Computed values

ZnSO4 (P3121) / DFT (PBE) / formation energy -1.40 eV per atom [measured: ZnSO4 (phase not stated): formation enthalpy = -982.8 kJ/mol (298 K, anhydrous)]
SrKSb (#62) / r2SCANh / calculated least direct gap 2.33 eV / density 3.44 g/cm³ / energy above competing phases -45 meV/atom
orthorhombic barium disilicide (#62) / r2SCAN meta-GGA / volume 29.5 Å³ per atom [measured: volume = 29.03 Å³/atom (diffraction)]
HfFeF6 (#71) / harmonic phonons (r2SCAN+U, with PBE+U's Born charges) / lowest optical phonon at Γ (negative if imaginary) by r2SCAN+U -27 cm⁻¹ / highest phonon at Γ without the LO shift by r2SCAN+U 665 cm⁻¹ / lowest phonon among the waves that double the cell (negative if imaginary) by r2SCAN+U -187 cm⁻¹ / most imaginary phonon (negative, or 0 if there is none) by r2SCAN+U -187 cm⁻¹ / top of the phonon spectrum by r2SCAN+U 665 cm⁻¹